Calculations on Cd4PbS4Se (space group I-4m2, #119) (+1.5% (100) biaxial strain) with LDA yield a theoretical bandgap energy of 0.94 eV.
When WS2 (layered van der Waals crystal, P63/mmc) is measured, the band gap is 1.4 eV (300 K, ionic liquid-gated ambipolar transistor transfer curves). With HSE06, we obtain for tungsten(IV) sulfide (space group P63/mmc, #194) (pressure: 3 GPa) a theoretical bandgap energy of 1.16 eV.